* tetragonal barium peroxide, under uniaxial strain of +1.5% in the [110] direction: r2SCAN (remark: without LO-TO splitting) highest phonon wavenumber at q = 0 (without LO–TO splitting) 912 1/cm; vs observed: unstrained BaO2 (I4/mmm): highest zone-centre phonon 843 cm⁻¹ (powder, Raman)
* Al2 In1 N3 [No. 36]: evGW0@r2SCAN computed smallest direct gap 3.824 eV
* Co1 I1 O6 Sr1 [No. 149]: BLYP hole eff. mass (directional harmonic avg.) 3.285 mₑ, polycrystalline shear modulus in the Voigt-Reuss-Hill approximation 43.83 GPa, Hill Young's modulus EH 112.1 GPa, elastic modulus C11 184.6 GPa, elastic modulus C12 74.55 GPa
* Ga3 Ti2 Zn1 [No. 166]: HSE06 computed band gap Eg 0.00 eV
* K1 Li1 O4 Se1 [No. 216]: MACE-MPA-0+D3(BJ) (machine-learned potential) elastic modulus C11 39.66 GPa, elastic modulus C12 43.16 GPa, elastic modulus C44 12.71 GPa
* Nb5Mo3 [P4/mmm], +2% biaxial strain in the (100) plane: PBEsol D(E) averaged from about 0.2 eV below to about 0.2 eV above EF 0.803 states/eV per atom, total energy per atom referenced to zero strain 17.28 meV/atom, average in-plane stress (tensile positive) 7.800 GPa
* orthorhombic tungsten(VI) oxide [No. 60], 12 GPa: r2SCAN+rVV10+SOC V/N 11.6 Å³ per atom; vs observed: WO3 (P21/c) at ambient pressure: volume 13.22 Å³/atom (diffraction)
* Ag1 Au2 Zn1 [No. 123], 12 GPa: HSE06 D(E) averaged from about 0.2 eV below to about 0.2 eV above EF 0.242 states/eV per atom, average electron speed at the Fermi level 11.36 10⁵ m/s
* CdZnPb2As4 [I-4]: PET-OMat-S (machine-learned potential) (remark: without LO-TO splitting) highest phonon wavenumber at q = 0 (without LO–TO splitting) 206 1/cm
* Au1 Ba1 Bi1 Ca1 [No. 216]: PET-OMAD-S (machine-learned potential) (remark: without LO-TO splitting) highest phonon wavenumber at q = 0 (without LO–TO splitting) 129 1/cm
* ZnBi2SnO6 [R3]: PBEsol electron band mass 1.04 mₑ
* Ba4 O8 Si1 Sn1 [No. 6]: MACE-MPA-0 (machine-learned potential) enthalpy of formation -2.67 eV/atom
* Al1 Au2 Ba1 Zn1 [No. 119]: PBEsol elastic modulus C33 81.55 GPa, elastic modulus C44 28.26 GPa, directionally averaged bare plasma frequency 4.979 eV, ħω_p,ab 5.565 eV, Drude plasma frequency for light polarized along c 3.524 eV, bulk resistivity × MFP, directional mean 13.54 10⁻¹⁶ Ω m²
* copper iron selenide [No. 115]: LDA (remark: not the ground state) total magnetic moment per atom 0.85 μB per atom
* Ge2N2O [Cmc21], +2% uniaxial strain along [010]: HSE06 computed band gap Eg 4.41 eV
* As2 Cu1 Sc3 Te2 [No. 115]: PBEsol (remark: without LO-TO splitting) highest phonon wavenumber at q = 0 (without LO–TO splitting) 271 1/cm
* In1 Ni2 Pd1 [No. 123], at the lattice parameters of Ni₂AuIn: HSE12s (remark: doubtful) frequency of the lowest Γ-point optical mode (negative values denote imaginary frequencies) 101.3 1/cm
* Cu1 Ge1 P1 Te1 [No. 160]: r2SCAN+D3(BJ)-ATM D(E) averaged from about 0.2 eV below to about 0.2 eV above EF 0.289 states/eV per atom, average electron speed at the Fermi level 4.337 10⁵ m/s
* BaAsO3 [Fm-3m]: r2SCAN+rVV10 enthalpy of formation -2.10 eV/atom
* Cd2SnO4 [Pbam], +3.6% shear strain between [001] and [010]: CHGNet 0.3.0+D3(BJ) (machine-learned potential) frequency of the lowest Γ-point optical mode (negative values denote imaginary frequencies) 58.17 1/cm
* Cd4S3Te [Cmmm]: TPSS (remark: doubtful: it includes the strain energy of another functional's geometry) enthalpy of formation -0.42 eV/atom
* magnesium acetylide [No. 136]: mBJ computed band gap Eg 3.36 eV
* F6 Fe1 La1 [No. 225], +1.6% biaxial strain parallel to (110), zero out-of-plane strain: HSE06 (remark: without LO-TO splitting) highest phonon wavenumber at q = 0 (without LO–TO splitting) 579 1/cm
* ordered HgS₀.₇₅Se₀.₂₅ [No. 139]: PBEsol V/N 20.9 Å³ per atom